r2SCAN+rVV10 with independent particles and HSE06's gap, at long wavelengths gives bixbyite scandium sesquioxide (gap: HSE06, wavelength: 589, thickness: 500) a static refractive index in the independent-particle approximation of 1.98 and a Δn(ω→0) in the IPA of 0.000. As measured, it has a refractive index of 1.9943 (single crystal, at 589.3 nm, small-prism refractometry). r²SCAN predicts that MgTiIr2 (Fm-3m) has a crystal density of 13.02 g/cm3, an energy relative to competing phases of -80 meV per atom and an E_coh of 6.02 eV atom⁻¹. an independent-particle absorption spectrum (r2SCAN+rVV10, shifted to HSE06's gap) gives InSn2I5 (I4/mcm) a birefringence at a wavelength of 589 nm of 0.245, a refractive index n (λ = 589 nm) of 3.20 and a computed absorption onset relative to the band gap of 0.52 eV. r2SCAN's bands with HSE06's correction to the gap (with spin-orbit coupling) predicts that hafnium trisulphide (P2_1/m) (temperature: 600, doping: 21) has a computed Eg with SOC (negative values indicate band overlap) of 1.96 eV. r2SCAN+rVV10 gives Na(H2S)(SeH) (C2/m) a maximum eigenvalue of the hole effective-mass tensor of 45.04 m_0, an energy separation to the next band at the valence band maximum of 0.31 eV, a min[E_CB2(k) − E_CB1(k)] for k near the CBM of 0.85 eV, a smallest separation ΔE_min to the next band for near-edge hole states of 0.01 eV, an energy of the lowest opposite-spin conduction state above the conduction band minimum of 0.00 eV and a splitting between the spin-up and spin-down valence band maxima of 0.00 eV. r2SCAN+rVV10 gives antimonyl iodide (Pnma) an ε(0) of 47.6. r2SCAN with independent particles and HSE06's gap, at long wavelengths gives MgCdO2 (Fd-3m) (gap: HSE06, wavelength: 589, thickness: 500) a static refractive index in the independent-particle approximation of 1.98 and a Δn(ω→0) in the IPA of 0.000. r²SCAN predicts that Th3Si2 (P4/mbm) has an enthalpy of formation of -0.68 eV atom⁻¹. Measurements on it find a formation enthalpy of -279.6 kJ/mol (298 K). isotropic Eliashberg theory in PBEsol predicts that TiNb3Hg (I4mm) has a superconducting critical temperature Tc from the isotropic Eliashberg equations of 6.5 K. r²SCAN gives CdSnTeO6 (R3) an electron effective mass m* of 0.31 m_0. r²SCAN gives SnNbSe2 (P-6m2) a root mean square Fermi velocity of 6.52 10⁵ m/s and an ωp,mid/ωp,min of 2.2. r²SCAN predicts that LiSnF3 (P4mm) has an enthalpy of formation of -2.67 eV atom⁻¹.